DFT (LDA) predicts that tetragonal Au1 Cu2 In1 (P4/mmm) (remark: without LO-TO splitting) has an ω_max(Γ) of 200 cm^-1.
PET-OMAD-S (machine-learned potential) gives cubic Co1 Mn3 (Pm3̄m) (remark: without LO-TO splitting) an ω_max(Γ) of 233 cm^-1.
DFT-PBEsol gives KAlO2 (P-3m1) (remark: without LO-TO splitting) an ω_max(Γ) of 632 cm^-1.
DFT-PBEsol predicts that rhombohedral Ag2 Ga1 Sr1 (R3̄m) (+0.8% uniaxial strain along [1-100]) (remark: without LO-TO splitting) has an ω_max(Γ) of 173 cm^-1.
SevenNet-0 (machine-learned potential) gives Sn5S2Te3 (Cm) (-1% biaxial strain in the (001) plane) (remark: doubtful: it relaxed to a cell whose proportions differ from the given one's by over 8%; without LO-TO splitting) an ω_max(Γ) of 173 cm^-1.
DFT-PBEsol predicts that tetragonal Ba1 Cd1 Eu4 (P4/mmm) (remark: without LO-TO splitting) has an ω_max(Γ) of 101 cm^-1.
DFT-PBEsol predicts that tetragonal Ru2 Sc3 Zn1 (P4/mmm) (remark: without LO-TO splitting) has an ω_max(Γ) of 311 cm^-1.
DFT-PBEsol predicts that monoclinic Na2 Sb1 Te4 Y1 (P2/m) (remark: without LO-TO splitting) has an ω_max(Γ) of 180 cm^-1.
DFT-PBEsol gives monoclinic Br4 Cd1 Cl2 Ir1 Rb1 (C2) (+2.4% biaxial strain in the (100) plane) (remark: without LO-TO splitting) an ω_max(Γ) of 318 cm^-1.
PET-OMat-S (machine-learned potential) predicts that orthorhombic Fe2 Gd2 Mn1 (Immm) (at 7.5 GPa) (remark: without LO-TO splitting) has an ω_max(Γ) of 237 cm^-1.
hybrid DFT (HSE06) predicts that TaMoGa (I4mm) (remark: without LO-TO splitting) has an ω_max(Γ) of 231 cm^-1.
DFT-PBEsol predicts that 3R-CuAlO₂ (+2% biaxial strain in the (10-10) plane) (remark: without LO-TO splitting) has an ω_max(Γ) of 711 cm^-1. Experimentally, unstrained CuAlO2 (delafossite, R-3m) has a highest zone-centre phonon of 767 cm⁻¹ (powder, Raman spectroscopy).